Simulation summary

When Ti3Ru4Ni2Al3 (P3m1) is calculated with LAK, the electronic density of states near the Fermi level (within about 0.4 eV) is 0.502 states/eV per atom.
When CuGaS2 (Ima2) is calculated with r2SCAN meta-GGA, the ΔE_f is -0.67 eV per atom.
We ran PET-OMat-S (machine-learned potential) on TaCo₄Si₅ (P4/mmm) and found that its average volume per atom is 11.7 Å³/atom.
When Ag5Cu2Au (Amm2) is calculated with TM (remark: doubtful: it includes the strain energy of another functional's geometry), the total energy with respect to the Pmm2-ordered phase is 21.84 meV/atom.
We ran DFT (PBEsol) on NaBaAgHfS4 (P-421m) and found that its CBM effective mass is 0.60 m_e.
When In2AlN2Sb (P-3m1) is calculated with TASK, the calculated band gap E_g is 0.00 eV.
We ran DFT (PBEsol) on Co₄CN (Fdd2) and found that its electronic density of states near the Fermi level (within about 0.4 eV) is 0.922 states/eV per atom.
We ran DFT-LDA on La₂CoIn₈ (P4/mmm) and found that its electronic density of states near the Fermi level (within about 0.4 eV) is 0.508 states/eV per atom.
We ran DFT (PBEsol) on Mg₂Cd₂ZnS₅ (Imm2) and found that its ΔE_f is -0.97 eV per atom.
When C₅FeO₅ (C2/c) is calculated with DD-PBE0, the calculated band gap E_g is 6.87 eV.
When Zr₂CoPtSi₂ (C2/m) is calculated with PET-OMat-S (machine-learned potential), the average volume per atom is 15.7 Å³/atom.
We ran DFT (PBEsol) on TaIrCo₄ (F4̄3m) (-1.5% (001) biaxial strain) and found that its electronic density of states near the Fermi level (within about 0.2 eV) is 1.676 states/eV per atom, its spin polarization near E_F is -53.83 %, its largest atomic spin magnetic moment is 1.163 μ_B, its magnetocrystalline anisotropy energy (positive for an easy axis) is -0.056 meV/atom, its magnetocrystalline anisotropy energy density (positive for an easy axis) is -0.775 MJ/m³ and its local orbital moment on the most magnetic species is 0.049 μ_B.
We ran HSE06 hybrid DFT on CuCrO₂ (P6₃/mmc) (+1.5% (0001) biaxial strain) and found that its largest atomic spin magnetic moment is 2.904 μ_B. In experiments on CuCrO2 (R-3m), the ordered moment is 2.8 μB (for Cr, give or take 0.2, the largest moment of an elliptical helix, at 5 K, by neutron diffraction, on a single crystal).
We ran r2SCAN meta-GGA on a nanosheet of BiSb₃SeTe₅ (uniaxial strain ε_yy = +4%, y in-plane and ⊥ shortest lattice vector) and found that its cell parameter a is 4.251 Å, its b lattice parameter is 7.724 Å, its mean NN distance is 2.917 Å, its geometric thickness (center to center of the outermost atoms) is 7.444 Å, its smallest first-neighbour distance of tellurium is 2.909 Å and its longest Te bond length in the first coordination shell is 3.465 Å.
We ran r2SCAN meta-GGA on ScPt₂Cd (P4/mmm) (pressurized to 5 GPa) and found that its relative change in volume ΔV/V_0 is -2.962 %.
We ran HSE06+D3(BJ) on TaW₃S₂Se₆ (P6̄m2) (remark: doubtful: it includes the strain energy of another functional's geometry) and found that its ΔE_f is -0.74 eV per atom.
We ran optB88-vdW on Sc₅In₄Tl (P4/mmm) and found that its calculated band gap E_g is 0.00 eV.
When SnPt₂S₂Se₄ (P3m1) is calculated with DFT-LDA, the electronic density of states near the Fermi level (within about 0.2 eV) is 0.115 states/eV per atom.
When Na₂UBr₆ (Fm3̄m) is calculated with TM (remark: doubtful: it includes the strain energy of another functional's geometry), the ΔE_f is -1.45 eV per atom.
When AgIn3As2S2 (P-4m2) is calculated with HSE06 hybrid DFT, the calculated band gap E_g is 0.74 eV.
When Zr₃C (P6₃22) is calculated with r2SCAN meta-GGA, the bulk modulus B_0 is 128 GPa.
We ran MACE-MPA-0 (machine-learned potential) on Ti₃IrCo₂ (P3̄m1) (ε = +3% along [11̄00], all other strain components zero) and found that its E(ε) − E(0) is 9.253 meV/atom and its applied uniaxial stress (σ > 0 for tension) is 6.808 GPa.
We ran rev-vdW-DF2 on ScBr₂I (C2/m) (+2.4% (001) biaxial strain) and found that its directionally averaged hole effective mass (harmonic mean) is 0.698 m_e, its E(ε) − E(0) is 4.691 meV/atom and its average in-plane stress (σ_xx + σ_yy)/2 (tensile > 0) is 0.989 GPa.
When Fe4Ni5 (I4/m) is calculated with EAM (force field) (remark: doubtful), the average volume per atom is 11.5 Å³/atom.